When scheelite-type LuVO4 (#88) is calculated with r2SCAN, the volume is 11.4 Å³/atom. As measured, LuVO4 (I41/amd) has a volume of 12.80 Å³/atom (298 K, diffraction).
We ran MACE-MPA-0+D3(BJ) (machine-learned potential) on Al6N2P3As (#156) (at p = 8 GPa) and found that its volume is 15.8 Å³/atom.
When YRu2Cd3 (P6/mmm) (at 5 GPa) is calculated with SG4, the volume is 18.8 Å³/atom.
When Sr2CuInO3S (P4/nmm) is calculated with r2SCAN, the volume is 16.3 Å³/atom.
When CdSn2S3 (I4/mmm) is calculated with PBEsol, the volume is 22.6 Å³/atom.
We ran HSE06+D3(BJ) on TaPt3S3Se5 (P3m1) and found that its volume is 19.1 Å³/atom.
When CdHg2S2Se (#36) (at p = 3 GPa) is calculated with Stillinger-Weber (force field), the volume is 24.8 Å³/atom.
When ZrRhGa (#194) is calculated with vdW-DF-cx, the volume is 16.1 Å³/atom.
We ran TM on Mg4ScAg5 (#123) and found that its volume is 18.1 Å³/atom.
We ran rev-vdW-DF2 on TiMo2VTe8 (#25) and found that its volume is 25.4 Å³/atom.
When stannite Cu2MnSnS4 (I-42m) is calculated with PBEsol, the volume is 19.6 Å³/atom.
We ran MACE-MPA-0 (machine-learned potential) on Zr3O5 (C2/c) and found that its volume is 13.4 Å³/atom.
We ran HSE06 on CuV2O6 (#2) (under biaxial strain of -1.6% in the (001) plane) and found that its volume is 12.8 Å³/atom.
When NbVO5 (#129) is calculated with HSE06, the volume is 13.4 Å³/atom.
When CdSiN2 (#122) (under biaxial strain of -1.2% in the (001) plane) is calculated with PBEsol, the volume is 11.7 Å³/atom.
When Nb2Co7 (#12) is calculated with PBEsol, the volume is 11.6 Å³/atom.